Computed values

Task: estimate the r2SCANh result for pyrite-type GeN₂ (space group Pa3̄) ([111] axis strained uniaxially by -3%).
Answer: computed energy gap 4.0 eV

Q: What does HSEsol give for Zr₂CrMnCo₂ (space group Cmcm) (-3% biaxial strain parallel to (100))?
A: The computed energy gap is 0.0 eV.

In the lab, Mg2Ge (Fm-3m) shows a band gap of 0.57 eV.
Task: estimate the WC result for anticotunnite Mg₂Ge.
Answer: computed energy gap 0.0 eV

Q: What does HSE06 give for MgHg₄Zn₂S₇ (space group Imm2)?
A: The computed energy gap is 1.3 eV.

Task: estimate the rev-vdW-DF2 result for As₄SeO₇ (space group P1̄) (keeping the P₄SeO₇ lattice).
Answer: computed energy gap 1.7 eV

Q: What does DD-RSH-CAM give for C₂H₁₄F₄O₅TeZr (space group P1̄)?
A: The computed energy gap is 7.8 eV.

Q: What does HSE06+D3 give for thiourea phase V (CH₄N₂S) ([001] axis strained uniaxially by +2.4%)?
A: The computed energy gap is 4.6 eV.

Q: What does HSE12s+SOC give for ordered MoTiS₁.₅Te₂.₅ (space group P3m1)?
A: The computed energy gap is 0.0 eV.

Q: What does HSE06 give for Na2AgTl3S6 (space group C2/m) (+1.5% biaxial strain in the (001) plane)?
A: The computed energy gap is 0.9 eV.

Q: What does r2SCAN give for Hf3CoNi2Si3 (space group P3m1) (+4.5% uniaxial strain along [0001], other dimensions held)?
A: The computed energy gap is 0.0 eV.

Task: estimate the PBEsol result for a free-standing 2D crystal of ordered GaTe₀.₂₅Se₀.₂₅S₀.₅.
Answer: computed energy gap 1.5 eV

Task: estimate the TPSSh result for BaCaBiBr (space group R3̄m) ([11̄00] axis strained uniaxially by -4.5%).
Answer: computed energy gap 2.2 eV

Task: estimate the GAM result for NiO₂ (space group Fm3̄m).
Answer: computed energy gap 0.0 eV

Task: estimate the r2SCAN+rVV10 result for W₃S₂Se₄ (space group P3m1).
Answer: computed energy gap 0.8 eV

Task: estimate the r2SCAN result for Ru₄CuNi (space group P3m1).
Answer: computed energy gap 0.0 eV

Q: What does DD-r2SCANH give for C₂I₄O₂Pt₂ (space group C2/c)?
A: The computed energy gap is 3.2 eV.

Q: What does AM05 give for NiReS₄ (space group Cmmm)?
A: The computed energy gap is 0.0 eV.

Task: estimate the SCAN+rVV10 result for MnPdSeS₃ (space group Cm) ([010] axis strained uniaxially by -0.8%).
Answer: computed energy gap 0.0 eV

Task: estimate the HSE12 result for MnBAsO (space group Pmc21).
Answer: computed energy gap 0.0 eV

Q: What does r2SCAN give for BaScIn₂O₆ (space group R3̄)?
A: The computed energy gap is 0.0 eV.

Q: What does PBEsol give for Mg6Zn3HgS2Te8 (space group Cm)?
A: The computed energy gap is 0.5 eV.

Task: estimate the RS-DDH result for AlSbSe (space group P2₁/m).
Answer: computed energy gap 1.9 eV

Q: What does rev-vdW-DF2 give for Ta₄Os (space group I4/m)?
A: The computed energy gap is 0.0 eV.

Measurements on unstrained BN (3-layer polytype, R3m) find an optical gap of 5.95 eV (8 K, micro-photoluminescence).
Task: estimate the HSE06 result for r-BN (shear strain of +4.5% between the [11̄00] and [112̄0] directions).
Answer: computed energy gap 5.2 eV

Q: What does TM give for CeAu₂P₂ (space group I4/mmm)?
A: The computed energy gap is 0.0 eV.

In experiments on RhBi2 (phase not stated), the band gap is 0 eV (a metal, no gap).
Task: estimate the HSE06 result for RhBi₂ (space group C2/m).
Answer: computed energy gap 0.0 eV

Task: estimate the HSE06 result for Cd₅Zn₂Se₇ (space group R3m) ((0001)-plane biaxial strain: +1.5%, cell clamped out of plane).
Answer: computed energy gap 1.5 eV

Q: What does PBEsol give for Nb₈Ni₃Pd (space group C2/m)?
A: The computed energy gap is 0.0 eV.

Q: What does rVV10 give for WPtS₃Se (space group P3m1)?
A: The computed energy gap is 0.0 eV.

Task: estimate the HSE06 result for NbMoInC (space group P3̄m1).
Answer: computed energy gap 0.0 eV

Q: What does r2SCAN give for Mn₅Pt (space group Cmmm) (shear strain of +2.25% between the [001] and [100] directions)?
A: The computed energy gap is 0.0 eV.

Task: estimate the r2SCAN result for SrN (space group C2/m) (+6.75% shear strain between [100] and [010]).
Answer: computed energy gap 0.0 eV